Computed values

Q: What does DFT (r2SCAN) give for orthorhombic InGa3PAs3 [Pmm2]?
A: The mass per unit volume is 5.144 g/cm3, the average nearest-neighbor distance ⟨d_NN⟩ is 2.444 Å, the lattice constant a is 4.036 Å, the cell length b is 8.103 Å, the c-axis lattice parameter is 5.723 Å and the mean bond length between the As site and its 4 nearest neighbours is 2.505 Å.

Task: estimate the LAK result for orthorhombic WMoRuNi [Pmm2] (remark: doubtful: it includes the strain energy of another functional's geometry).
Answer: E_form 0.16 eV per atom

Task: estimate the MACE-MPA-0 (machine-learned potential) result for In2SnO [P63/mmc].
Answer: bulk modulus K 51 GPa

Q: What does DFT (r2SCAN) give for Ta3WS6 [R3] (+0.8% uniaxial strain along [11-20])?
A: The c-axis lattice parameter is 18.30 Å, the mass per unit volume is 8.683 g/cm3, the average nearest-neighbor distance ⟨d_NN⟩ is 2.431 Å, the shortest S–X distance (X in the first shell) is 2.405 Å, the maximum first-shell S–neighbour separation r_max is 2.530 Å and the mean transverse normal strain is -0.437 %.

Task: estimate the PBEsol+DMFT result for Zr2FeIr2CoGa2 [P-4m2].
Answer: largest long-lived d-shell local moment in the paramagnetic state 0.640 Bohr magnetons, highest instantaneous on-site magnetic moment of the d electrons 1.757 Bohr magnetons and mass enhancement factor 1.923

Task: estimate the r2SCAN+rVV10 result for triclinic C8H24Cl2CuN4O8 [P-1].
Answer: E_form -0.23 eV per atom

Q: What does evGW0@r2SCAN give for trigonal MgZn2O3 [P3m1] (+2.4% uniaxial strain along [11-20])?
A: The computed smallest direct gap is 3.410 eV.
In the lab, MgZn2O3 (alloy, P63mc) shows a band gap of 3.99 eV (film, optical transmission).

Task: estimate the DFT (r2SCAN) result for Ag8CuSb3 [P3m1].
Answer: atomic volume 19.8 Å3/atom

Q: What does MS1 give for orthorhombic Mg3Pt3Ga2 [Immm]?
A: The computed bandgap energy is 0.00 eV.

Task: estimate the hybrid DFT (HSE06) result for Ca2RhZnO6 [C2/m] (at 5 GPa).
Answer: largest atomic spin magnetic moment 1.591 Bohr magnetons

Q: What does DFT (PBEsol) give for AmO2 [Fm-3m]?
A: The E_form is -3.15 eV per atom.
When AmO2 (Fm-3m) is measured, the formation enthalpy is -932.3 kJ/mol, or -3.221 eV/atom (298 K, solution calorimetry).

Task: estimate the r2SCAN+rVV10 result for monoclinic HfNbSe2Te2 [C2/m] (-1% biaxial strain in the (100) plane).
Answer: maximum first-shell Nb–neighbour separation r_max 2.804 Å and (100) out-of-plane strain 0.662 %

Task: estimate the evGW0@r2SCAN result for orthorhombic BaYAgSe3 [Cmcm].
Answer: computed smallest direct gap 2.689 eV

Q: What does DFT (PBEsol) give for Sn2ZrO4 [P42/mbc] (remark: without LO-TO splitting)?
A: The highest optical phonon frequency at Γ is 631 cm-1.

Q: What does DFT (PBEsol) give for tetragonal MnZn2InN [P4/mmm] (on the lattice of MnCo2InN) (remark: doubtful)?
A: The magnetization M is 0.44 μ_B/atom.

Q: What does MACE-MPA-0 (machine-learned potential) give for orthorhombic ordered AlP0.25As0.75 [Amm2]?
A: The atomic volume is 22.7 Å3/atom.